Simulation summary

Formula	Symmetry	System	Theory	Theoretical band gap [eV]	lab value
As4OS3	P1, No. 1	(001) in-plane biaxial strain of -1.5%	LDA	0.19	-
BrCl2I	P-1, No. 2	under 2 GPa pressure	DD-r2SCANH	3.04	-
B19 AuCd	Pmma, No. 51	-	HSE12	0.00	-
NiPRh	F-43m, No. 216	using the CuNiP cell parameters	HSE06	0.00	-
Cl6In2NaY	R3, No. 146	-	optB88-vdW	3.40	-
P3S2TeY6	C2/m, No. 12	sheared by +3.38% between the [100] and [010] axes	HSE06	0.00	-
Cl6Rb2S	Fm-3m, No. 225	+1% [111] uniaxial strain, lateral dimensions fixed	PBEsol	2.12	-
Pb3O4	Pbam	+1.5% biaxial strain in the (100) plane, other dimensions held	LDA	0.65	unstrained Pb3O4 (red lead, P42/mbc): band gap 2.25 eV
CsRbCdMg2O4	Cm	-	PBEsol	1.71	-
AlCdPSe	R3m, No. 160	-	TPSS	1.63	-
Ca6HfS6Se2	Fm-3m, No. 225	-	HSE06	3.24	-
N4Sr2TiZr	P4mm, No. 99	-	HSE06	2.03	-
SSe5Ti2Zr	P3m1, No. 156	using the ZrSn2SSe5 cell parameters	r2SCAN	0.32	-
Pd2Pt	Cmcm, No. 63	-1.5% axial strain in the [001] direction	r2SCAN-L	0.00	-
LiMgGaO3	Imm2	-	HSE06	5.28	-
TaSnSSe3	P3m1	-	HSE12s	0.00	-
Pd2Te	P63/mmc	-	r2SCAN+SOC	0.00	-
Ag7Ir	Fm-3m, No. 225	-	HISS	0.00	-
HgNa4P2	R-3m, No. 166	-	GW (G₀W₀@r2SCAN)	1.97	-
monoclinic zirconium oxide	-	-3.6% axial strain in the [010] direction	LDA	3.73	unstrained ZrO2 (P21/c): band gap 5.5 eV
HgI4In2Sn	C2/m, No. 12	-	HSE06	1.92	-
Ba2ClO3Sc	P4/nmm, No. 129	-	PBEsol	3.50	-
wurtzite gallium(III) phosphide	-	-0.8% axial strain in the [11-20] direction	HSE06	2.16	GaP (P63mc): band gap 2.19 eV (nanostructure, film, 10 K, photoluminescence excitation)
Au4HfSc	P4/mmm, No. 123	-	HSE06	0.00	-
CsP2RbZn2	P-3m1, No. 164	-	HSE06	1.33	-
indium orthoniobate (InNbO4)	P21212, No. 18	-	GW (G₀W₀@r2SCAN)	3.63	-
Ag3GaSr	I4mm, No. 107	-	r2SCAN+SOC	0.00	-
MgScWO4	Imma	-	HISS	0.00	-
Cu2GaInSSe3	P1, No. 1	-	HSE06	1.25	-
Ag4Au2NbS8Ta	P-4m2, No. 115	-	r2SCAN	1.50	-
Cd2OS	P3m1, No. 156	under 0.5 GPa pressure	r2SCANh	0.50	-
Cu2Lu2S3Se3Sr2	Cm, No. 8	+1.5% axial strain in the [010] direction	HSE06	2.13	-